Q: What does DFT (r2SCAN) give for MgCa2Te2S (Immm)?
A: The avg. distance from Te to its 6 NNs is 3.084 Å.

Q: What does DFT-PBEsol give for CuPdCa2 (Fm-3m)?
A: The volume is 21 Å³ per atom.

Q: What does DFT (r2SCAN) give for Cu2BaGeS4 (P3121) ((0001)-plane biaxial strain: +1.6%, cell clamped out of plane)?
A: The computed min. direct gap is 1.341 eV.
Measurements on unstrained Cu2BaGeS4 (P3121) find a band gap of 2.47 eV (powder).

Task: estimate the DFT (r2SCAN) result for SnCdCu2SeTe3 (Cm) (-1.5% [010] uniaxial strain) (remark: doubtful: the gap is so narrow that the bands may be crossed or inverted).
Answer: computed bandgap 0.1 eV

Q: What does hybrid DFT (HSE06) give for Cu2SiTe3 (Cmc21)?
A: The computed min. direct gap is 1.423 eV.

Q: What does DFT (LDA) give for Ga2AlPAs2 (I-4m2) (+3% [100] uniaxial strain)?
A: The volume is 22 Å³ per atom.

Task: estimate the hybrid DFT (HSE06) result for perovskite-type Rh3LaB.
Answer: computed bandgap 0.0 eV
When it is measured, the band gap is 0 eV (a metal, no gap).

Task: estimate the DFT-PBEsol result for AlMn2LaMg (I-4m2).
Answer: bulk modulus B 77 GPa

Task: estimate the vdW-DF result for MnFeZn4 (P4/mmm).
Answer: net magnetization 0.9 Bohr magnetons per atom

Q: What does MACE-MPA-0 (machine-learned potential) give for orthorhombic PtSi (-2% [001] uniaxial strain)?
A: The strain energy E_s is 3.293 meV/atom and the stress along the uniaxial loading direction (positive for tension) is -3.422 GPa.

Q: What does DFT-PBEsol give for ordered Sc0.375In0.375Al0.125Ga0.125N (P2/m)?
A: The static dielectric constant is 60.

Q: What does DFT-PBEsol give for GaCdInF6 (P312) ((0001)-plane biaxial strain: +3.6%, cell clamped out of plane)?
A: The computed min. direct gap is 2.903 eV.

Task: estimate the hybrid DFT (HSE06) result for AuCu4In (F-43m) (remark: doubtful: it includes the strain energy of another functional's geometry).
Answer: formation energy per atom 0.0 eV per atom

Q: What does DFT-PBEsol give for orthorhombic RuB2 (remark: without LO-TO splitting)?
A: The highest phonon wavenumber at q = 0 (without LO–TO splitting) is 836 1/cm.

Task: estimate the DFT-PBEsol result for SnScAg2 (P4/mmm).
Answer: c13 73.17 GPa, c33 123.3 GPa, c44 40.79 GPa, unscreened plasma energy averaged over polarisation directions 5.082 eV, in-plane Drude plasma frequency 4.869 eV and c-axis Drude plasma frequency 5.485 eV

Q: What does optB86b-vdW give for FeV2NbTi2 (C2/m) ((100)-plane biaxial strain: -1.5%)?
A: The computed bandgap is 0.0 eV.